Simulation summary

Q: What does DFT-r2SCAN give for Ba₄Sb₃AsO₁₄ (C2/m, #12)?
A: The static dielectric constant ε_0 is 23.0.

Q: What does GAM give for ordered Hg₀.₅Zn₀.₅S (I-42d, #122) (4.5 GPa) (remark: without LO-TO splitting)?
A: The highest Γ-point phonon frequency is 317 1/cm.

Q: What does DFT-PBEsol give for CoIr₇ intermetallic (Fm-3m, #225)?
A: The formation energy from the elements is 0.03 eV atom⁻¹.

Task: estimate the DFT (LDA) result for Mg2AlGaAs2O2 (Pc).
Answer: cell volume per atom 16.2 Å³/atom

Task: estimate the DFT-PBEsol result for ordered Ga₀.₂₅Al₀.₇₅As (Pmm2, #25).
Answer: static dielectric constant ε_0 12.4

Q: What does DFT-PBEsol give for VFeSb (F-43m) (+1.5% uniaxial strain along [001])?
A: The minimum optical phonon frequency ω_min at the Γ point (imaginary modes negative) is 205.6 1/cm, the directionally averaged lattice thermal conductivity κ_L at room temperature is 22.19 W m-1 K-1, the κ_ph(300 K) perpendicular to the c axis is 22.48 W m-1 K-1, the κ_L along the c axis at room temperature is 21.62 W m-1 K-1 and the mean κ_lat of the monoisotopic crystal at room temperature is 22.39 W m-1 K-1.
Experimentally, unstrained VFeSb (F-43m) has a thermal conductivity of 13 W/(m K) (300 K). Experimentally, unstrained VFeSb (half-Heusler, F-43m) has a thermal conductivity of 13 W/(m K) (298 K).

Q: What does WC give for Ag₂TlGaO₄ (silver thallium gallium oxide) (P-3m1, #164)?
A: The DOS near E_F (about ±0.2 eV) is 0.213 states/eV per atom.

Q: What does DFT-HSE06 give for MgInCu₃Ag intermetallic (R3m, #160) (remark: without LO-TO splitting)?
A: The highest Γ-point phonon frequency is 275 1/cm.

Task: estimate the r²SCAN+D3(BJ)-ATM result for ScInS₃ (scandium indium sulfide) (R3c, #161).
Answer: average ε_∞ 7.673, orientationally averaged refractive index in the long-wavelength limit 2.770 and linear birefringence (e-ray index minus o-ray index) -0.020

Q: What does SevenNet-l3i5 (machine-learned potential) give for Li4H2O2BrCl (Pm) (remark: without LO-TO splitting)?
A: The highest Γ-point phonon frequency is 3683 1/cm.

Task: estimate the evGW@r²SCAN result for Cs2BeO2 (I4/mmm).
Answer: computed band gap E_g 5.69 eV

Task: estimate the r²SCAN+D3(BJ) result for ScCuS2 (P-421m).
Answer: minimum optical phonon frequency ω_min at the Γ point (imaginary modes negative) 84.50 1/cm

Q: What does DFT-PBEsol give for ZrS (zirconium sulfide) (P4/nmm, #129) ((001) in-plane biaxial strain of +1%) (remark: doubtful)?
A: The average Fermi velocity is 5.275 10⁵ m/s.

Q: What does r²SCAN+rVV10 give for Sc6Cr2InS3 (C2/m) (remark: not the ground state)?
A: The formation energy from the elements is -1.03 eV atom⁻¹.

Q: What does r²SCAN+D4 give for CdAsS2Br (C2/m)?
A: The hole conductivity effective mass (directional harmonic mean) is 0.837 m₀.

Q: What does r²SCAN+D3(BJ) give for laitakarite (Bi₄Se₃) ((0001) in-plane biaxial strain of +2%)?
A: The (0001) out-of-plane strain is -2.679 %.

Q: What does PET-OMAD-S (machine-learned potential) give for cinnabar-type HgTe?
A: The minimum optical phonon frequency ω_min at the Γ point (imaginary modes negative) is 18.17 1/cm.

Q: What does DFT-PBEsol give for GeSi₂ (I-4m2, #119) (+2.4% axial strain in the [001] direction)?
A: The cell volume per atom is 21.0 Å³/atom.

Q: What does DFT-r2SCAN give for CuAgIn₂S₂Se₂ (P1, #1)?
A: The hole conductivity effective mass (directional harmonic mean) is 0.237 m₀, the maximum phonon frequency at Γ (simulation cell) is 304.7 1/cm and the E_mix (ref. AgInSSe and CuInSSe, both Cc) is 5.201 meV per atom.

Q: What does vdW-DF2 give for stannite Cu₂ZnSiS₄ (I-42m, #121)?
A: The electron effective mass is 0.17 m₀.

Q: What does DFT-PBEsol give for InHI (Immm, #71)?
A: The formation energy from the elements is -0.34 eV atom⁻¹.

Task: estimate the SevenNet-0 (machine-learned potential) result for LaLiSTe (R-3m) (+0.75% biaxial strain in the (10-10) plane).
Answer: cell volume per atom 27.9 Å³/atom

Q: What does DFT-HSE06 give for BaPbWO₆ (barium lead tungsten oxide) (P312, #149) (6 GPa)?
A: The computed E_g (direct) is 2.745 eV.

Task: estimate the HSE06+D3 result for ZrS₂Br₂ (C2/m, #12) ((001) in-plane biaxial strain of -1%) (remark: without LO-TO splitting).
Answer: highest Γ-point phonon frequency 577 1/cm